Computed values

Q: What does MACE-MPA-0 (machine-learned potential) give for Ti2NiAl8 (P4/mmm, #123)?
A: The c44 is 81.47 GPa, the Poisson's ratio (Hill) is 0.249, the longitudinal wave velocity of the polycrystalline aggregate is 7.511 km/s, the vt (polycrystal) is 4.342 km/s and the Debye temperature from elastic constants is 578.8 K.

Task: estimate the HSE06 result for SrMoF6 (C2/m, #12) (under biaxial strain of +1.5% in the (100) plane, other dimensions fixed).
Answer: magnetic moment per atom 0.25 μ_B/atom

Q: What does LDA give for ordered Al0.5In0.5OCl (Pmm2, #25) (remark: without LO-TO splitting)?
A: The highest-frequency Γ mode without LO–TO splitting is 737 cm⁻¹.

Q: What does PET-OMat-S (machine-learned potential) give for TiMoGeC3 (P3m1, #156)?
A: The mean atomic volume is 12.8 Å^3/atom.

Q: What does PET-OMat-S+D3(BJ) (machine-learned potential) give for CrN2 (P-6m2) (remark: without LO-TO splitting)?
A: The highest-frequency Γ mode without LO–TO splitting is 1151 cm⁻¹.

Q: What does PBEsol give for K2CaI4 (C2/m, #12)?
A: The mean atomic volume is 40.6 Å^3/atom.

Task: estimate the HISS result for Sc4Sb3Se (Cmmm, #65).
Answer: mean atomic volume 24.0 Å^3/atom

Task: estimate the PBEsol result for TiIrRuCu (Pmmm).
Answer: density of states N(E) averaged over approximately EF ± 0.2 eV 0.992 states/eV per atom, Fermi-surface average of vF 3.128 10⁵ m/s, G_Hill 111.1 GPa, Hill Young's modulus EH 290.7 GPa, direction-averaged ωp 5.338 eV and ρ × λ (directional average) 7.495 10⁻¹⁶ Ω m²

Task: estimate the r2SCAN+D3(BJ) result for Sn2S3Se (P-1) (+0.8% biaxial strain in the (100) plane) (remark: without LO-TO splitting).
Answer: highest-frequency Γ mode without LO–TO splitting 325 cm⁻¹

Q: What does HSE06 give for ordered TaGe0.75Sn0.25 (Pm, #6)?
A: The minimum optical phonon frequency ω_min at the Γ point (imaginary modes negative) is -82.09 cm⁻¹.

Q: What does rVV10 give for SiSH2 (Cm, #8)?
A: The mean atomic volume is 17.5 Å^3/atom.

Q: What does r2SCAN+rVV10 give for Zr4RuCu (Cmmm)?
A: The computed band gap is 0.00 eV.

Task: estimate the r2SCAN-L result for Nb4TaCN4 (P-6m2, #187).
Answer: density of states N(E) averaged over approximately EF ± 0.2 eV 0.307 states/eV per atom

Task: estimate the rVV10 result for Ti3S2Se3Te (P3m1) (+3.6% shear strain between [11-20] and [1-100]) (remark: without LO-TO splitting).
Answer: highest-frequency Γ mode without LO–TO splitting 333 cm⁻¹

Q: What does PBEsol on HSE06 bands+SOC give for AlN (aluminum nitride) (P4_2/mnm, #136) (uniaxially strained by -3% along [110])?
A: The isotropically averaged electron mobility μe at room temperature is 1065 cm²/Vs, the electron mobility μe in the loading direction at room temperature is 1027 cm²/Vs, the average electron mobility perpendicular to the stress at room temperature is 1084 cm²/Vs, the μh (300 K, directional average) is 120.6 cm²/Vs, the 300 K mobility of holes in the loading direction is 231.4 cm²/Vs and the 300 K mobility of holes averaged over directions perpendicular to the stress is 65.16 cm²/Vs.
As measured, unstrained AlN (P63mc) has an electron mobility of 426 cm²/(V s) and a hole mobility of 14 cm²/(V s) (298 K).

Q: What does r2SCAN give for Mg2ZnAs2 (P3m1)?
A: The mean atomic volume is 20.0 Å^3/atom.

Q: What does PBEsol+D3 give for α-MgCl2 (R-3m) (+1.8% shear strain between [1-100] and [11-20])?
A: The strain-induced change in total energy is 0.577 meV/atom and the shear stress component is 0.489 GPa.

Q: What does HSE06 give for ordered Cs0.75Rb0.25MgBi (I4mm, #107)?
A: The heat of formation is -0.58 eV atom⁻¹.

Task: estimate the r2SCAN result for PbTe3 (P4/mmm, #123) (remark: without LO-TO splitting).
Answer: highest-frequency Γ mode without LO–TO splitting 126 cm⁻¹

Task: estimate the PBEsol result for Rb2PdF5 (P4/mmm, #123) (-2.4% equibiaxial strain in (100)).
Answer: strain-induced change in total energy 6.039 meV/atom and mean biaxial stress (tension positive) -2.212 GPa

Task: estimate the MS2 result for VCoSi (F-43m, #216).
Answer: heat of formation -0.45 eV atom⁻¹

Task: estimate the PET-OMAD-S (machine-learned potential) result for ordered Mg0.25Cd0.75S0.5Te0.5 (Pm, #6).
Answer: mean atomic volume 28.7 Å^3/atom

Q: What does PBEsol give for KSrRhH6 (F-43m, #216)?
A: The heat of formation is -0.53 eV atom⁻¹.

Task: estimate the PBEsol result for ordered MgGe0.5Si0.5N2 (I-4, #82).
Answer: c33 183.9 GPa, c44 149.8 GPa, Poisson's ratio (Hill) 0.278, longitudinal wave velocity of the polycrystalline aggregate 8.608 km/s, vt (polycrystal) 4.771 km/s and Debye temperature from elastic constants 707.6 K

Task: estimate the PBEsol result for PdInSn (Ima2).
Answer: density of states N(E) averaged over approximately EF ± 0.2 eV 0.349 states/eV per atom

Q: What does HSE06 give for palmierite-type strontium orthovanadate?
A: The mean atomic volume is 14.1 Å^3/atom.
In the lab, it shows a volume of 14.10 Å³/atom (diffraction).

Task: estimate the r2SCAN+SOC result for ZrV2C (P6_3/mmc, #194).
Answer: density of states N(E) averaged over approximately EF ± 0.2 eV 1.215 states/eV per atom

Task: estimate the HSE06 result for RbK4CuO2Te (P4/mmm).
Answer: computed minimum direct band gap 2.538 eV

Task: estimate the optB88-vdW result for SnHfSi2O7 (C2, #5) (remark: doubtful).
Answer: mh* (harmonic average over directions) 1.808 mₑ

Task: estimate the r2SCAN result for V4NbSi4 (I4/m, #87).
Answer: mean atomic volume 14.1 Å^3/atom

Q: What does r2SCAN give for Rb2ZnO2 (Ibam, #72)?
A: The unit-cell edge length a is 6.244 Å, the cell length b is 11.03 Å, the lattice parameter c is 5.468 Å, the volumetric mass density is 4.734 g/cm^3 and the avg. NN distance rNN is 2.335 Å.

Task: estimate the HSE06 result for InSb (Cmcm) (+3.6% biaxial strain in the (010) plane).
Answer: mean atomic volume 29.4 Å^3/atom
In the lab, unstrained InSb (F-43m) shows a volume of 34.12 Å³/atom (diffraction).